Computed values

| Formula | Symmetry | System | Theory | Remark | Result | measured |
|---|---|---|---|---|---|---|
| AuCu3-type GdSn<sub>3</sub> | - | - | hybrid DFT (HSE06) | not the ground state | theoretical band gap 0.00 eV | - |
| ZnGaAlS4 | I-4 | at 0.5 GPa | DFT (LDA) | - | hole mass (harmonic mean over directions) 0.463 m_e | - |
| Ge<sub>3</sub>Te<sub>4</sub> | No. 166 | under 2 GPa | r2SCAN+rVV10 | doubtful | density of states within about 0.2 eV of the Fermi level 0.479 states/eV per atom | - |
| Ca<sub>2</sub>Ta<sub>2</sub>O<sub>7</sub> | No. 227 | - | vdW-DF2 | - | shear modulus (Hill average) 95.16 GPa; Young's modulus (Hill average) 234.1 GPa; elastic constant C11 258.0 GPa; elastic constant C12 87.54 GPa; elastic constant C44 102.4 GPa | - |
| VNiSi | P63/mmc | - | AM05 | - | volume 11.7 Å³/atom | - |
| In<sub>3</sub>S<sub>4</sub> | No. 227 | +1% uniaxial deformation along [001], cell otherwise fixed | r2SCAN-L | - | density of states within about 0.4 eV of the Fermi level 0.348 states/eV per atom | - |
| Tl<sub>2</sub>CdZnF<sub>6</sub> | No. 225 | - | optB88-vdW | - | theoretical band gap 4.10 eV | - |
| EuPtGe<sub>3</sub> | No. 107 | sheared by +1.5% between the [100] and [001] axes | DFT (r2SCAN) | - | density of states within about 0.2 eV of the Fermi level 0.559 states/eV per atom; spin polarisation near the Fermi level 45.54 %; largest spin moment on one atom 6.470 μB | - |
| CuAlSe<sub>2</sub> | No. 160 | - | DFT-PBEsol | - | volume 21.4 Å³/atom | CuAlSe2 (I-42d): volume 21.54 Å³/atom (diffraction) |
| NbMnGa | P63/mmc | - | rMGGAC | - | net magnetic moment 0.92 μB/atom | - |
| Cd3SbCl3 | Pm-3m | - | DFT (LDA) | - | volume 24.2 Å³/atom | - |
| ScGe2 | Cmcm | -1.6% biaxial strain in the (001) plane | hybrid DFT (HSE06) | - | theoretical band gap 0.00 eV | unstrained ScGe2 (Cmcm): band gap 0 eV (a metal, no gap) |
| VMoPd<sub>10</sub> | No. 12 | - | DFT (r2SCAN) | - | mean distance from the Mo site to its 12 nearest neighbours 2.733 Å | - |
| SbBSe | No. 166 | - | rVV10 | - | density of states within about 0.2 eV of the Fermi level 0.154 states/eV per atom | - |
| Tl<sub>2</sub>O | No. 166 | - | vdW-DF-cx | doubtful: it includes the strain energy of another functional's geometry | formation energy -0.66 eV/atom | formation enthalpy -178.7 kJ/mol, or -0.6174 eV/atom (298 K) |
| LiMgPtBi | F-43m | - | DFT-PBEsol | - | lowest optical phonon at the zone centre (negative if imaginary) 80.08 cm⁻¹ | - |